Calculated properties

| Crystal | Symmetry | Case | Method | Remark | Result | experiment |
|---|---|---|---|---|---|---|
| Cr3Si-type PtTi₃ | - | iron replacing titanium, 1 out of 24 | PBEsol | - | cell length a 4.961 Å; average bond length at the dopant site (14 nearest neighbors) 2.846 Å; per-atom volume change ΔV/V_0 -1.265 % | - |
| UNa₄O₅ | I4/m | (001) surface, d_slab = 6.9 Å | r2SCAN+rVV10 | - | calculated smallest valence-to-conduction band gap at the same k-point 1.927 eV | - |
| Zr3NbTe8 | R-3m | Ta substituting for Nb, 1 in 4 | rev-vdW-DF2 | - | DOS near E_F (about ±0.4 eV) 0.447 states/eV per atom | - |
| AgFeZr₄ | P4/mcc | (101) surface, d_slab = 8.4 Å | r2SCAN | - | mean nearest-neighbour distance 2.572 Å; film thickness measured between the outermost atomic centers 7.024 Å; minimum nearest-neighbour distance 2.364 Å | - |
| Sc₄Se₃S | Cmmm | phosphorus replacing selenium (site 2 of 2), 1 out of 12 | MACE-MPA-0 (machine-learned potential) | - | substitutional energy -0.3 eV | - |
| Au₂K₈TeCl₅ | Cmmm | widely separated impurity pair | LDA | - | net magnetic moment of the simulation cell (spin only) 2 μ_B; maximum local spin moment 0.785 μ_B | - |
| Al₃In₂PAs₄ | Imm2 | neutral arsenic vacancy defect (site 2 of 4), 30-atom supercell | r2SCAN | - | mean radial displacement of the defect's first coordination shell (positive outward) -0.233 Å; largest displacement of a host atom 0.548 Å | - |
| AlBAs₂ | P1 | neutral hydrogen interstitial defect, 24-atom supercell | r2SCAN | - | calculated largest gap near E_F 0.858 eV; calculated E_gap (HOMO-LUMO) 0.000 eV | - |
| NbTiBa₂O₆ | Fm3̄m | neutral barium vacancy defect, 40-atom supercell | MGGAC | - | DOS near E_F (about ±0.4 eV) 0.180 states/eV per atom | - |
| Co₃Mn₂Ge | P3̄m1 | antimony replacing germanium, 1 out of 6 | r2SCAN | - | DOS near E_F (about ±0.4 eV) 0.501 states/eV per atom; spin polarization around the Fermi energy 57.39 %; net magnetic moment of the simulation cell (spin only) 55.07 μ_B; maximum local spin moment 3.266 μ_B | - |
| Cu2HgSiS4 | Pmn21 | Ge substituting for Hg, 1 in 4 | PBEsol | - | substitutional energy 0.4 eV | - |
| Ga₂Ti₃Hf | Pmc2₁ | neutral titanium-on-gallium antisite defect (next to 1 Hf and 8 Ti), 24-atom supercell, elemental reference states | HSE06 | doubtful: it includes the strain energy of another functional's geometry | E_f 2.1 eV | - |
| MoNbSi | Pnma | (001) surface, d_slab = 16.1 Å | HSE12s | doubtful: it includes the strain energy of another functional's geometry | E_surf 2.7 J m-2 | - |
| Al₄In₂N₅As | P3m1 | lead replacing indium (site 2 of 2), 1 out of 8 | PBEsol | - | cell length a 3.354 Å; unit-cell edge length c 17.14 Å; average bond length at the dopant site (4 nearest neighbors) 2.319 Å; per-atom volume change ΔV/V_0 0.950 % | - |
| AlNaSi | P4/nmm | neutral aluminum-on-sodium antisite defect, 24-atom supercell, elemental reference states | PBEsol | - | E_f 1.3 eV | - |
| M'-YTaO4 | P2/c | In substituting for Ta, 1 in 4 | HSE06 | - | calculated largest gap near E_F 3.697 eV; calculated E_gap (HOMO-LUMO) 1.872 eV; net magnetic moment of the simulation cell (spin only) 2 μ_B; maximum local spin moment 0.668 μ_B | YTaO4 (P2/c): optical gap 5.1 eV (at an unstated temperature, from absorption and luminescence, on a powder) |